## GaTa3Se6 (space group #182)
r2SCAN results
volume: 24.1 Å³/atom

## Y3MnSi5 (space group #189)
r2SCAN results
volume: 19.1 Å³/atom

## ScTiO (space group P4/nmm)
r2SCAN results
volume: 13.3 Å³/atom

## HfTe3O8 (space group #206)
HSE06 results
volume: 15.6 Å³/atom
experiment: volume = 14.99 Å³/atom (diffraction)

## PdW8O23 (space group #1)
HSE06 results
volume: 14.0 Å³/atom

## ordered MgSe0.5S0.5 (space group #187)
r2SCAN results
volume: 19.0 Å³/atom

## Sc5Ge4 (space group P41212)
r2SCAN results
volume: 19.7 Å³/atom

## CuZnGeO4 (space group #91)
r²SCANh results
volume: 10.2 Å³/atom